First-principles data

Crystal	Symmetry	Case	Theory	Result	experiment
CoAl₂ intermetallic	No. 65	-	DFT-LDA	density of states within about 0.2 eV of the Fermi level 0.417 states/eV per atom	-
CaCdZn	Ima2	-3% biaxial strain in the (001) plane	GGA-PBE	density of states within about 0.2 eV of the Fermi level 0.540 states/eV per atom; mean in-plane stress, positive in tension -3.075 GPa	-
PtIn2	Fm-3m	-	DFT-LDA	density of states within about 0.2 eV of the Fermi level 0.403 states/eV per atom; mean Fermi velocity 10.73 10⁵ m/s	-
ordered In₀.₇₅Ga₀.₂₅Te₀.₇₅Se₀.₂₅	No. 71	+0.8% axial strain in the [100] direction	DFT-LDA	density of states within about 0.2 eV of the Fermi level 0.424 states/eV per atom	-
C₃Si₃Sn₂Zr₂	No. 156	-	PW91	density of states within about 0.2 eV of the Fermi level 0.528 states/eV per atom	-
Fe2Co2PtNi3	Pmm2	-	GGA-PBE	density of states within about 0.2 eV of the Fermi level 0.742 states/eV per atom; spin polarisation near the Fermi level -58.16 %; largest spin moment on one atom 2.981 μB	-
ordered Mg₀.₅Zn₀.₅Cu₃	No. 123	-1.6% equibiaxial strain in (110)	PBEsol+D3(BJ)	density of states within about 0.2 eV of the Fermi level 0.285 states/eV per atom	-
ordered Sn₁.₅Si₀.₅C	No. 156	-	DFT-LDA	density of states within about 0.2 eV of the Fermi level 0.295 states/eV per atom	-
BiSe2	P63/mmc	-	PBE+D3(BJ)	density of states within about 0.2 eV of the Fermi level 0.781 states/eV per atom; energy relative to the C2/m structure 250.1 meV/atom	-
LaAg₂ intermetallic	No. 74	+3% equibiaxial strain in (010)	r²SCAN	density of states within about 0.2 eV of the Fermi level 0.867 states/eV per atom; energy relative to the unstrained cell 13.45 meV/atom; mean in-plane stress, positive in tension 2.926 GPa	-
BaFe₂P₂ (barium iron phosphide)	No. 139	-	PW91	density of states within about 0.2 eV of the Fermi level 0.503 states/eV per atom	-
alpha-MnS	No. 225	in the MnSe lattice	GGA-PBE	density of states within about 0.2 eV of the Fermi level 0.303 states/eV per atom; mean Fermi velocity 3.468 10⁵ m/s; spin polarisation near the Fermi level 24.05 %; largest spin moment on one atom 4.387 μB	unstrained MnS (Fm-3m): ordered moment 4.54 μB (powder, for Mn, 4.2 K, neutron diffraction)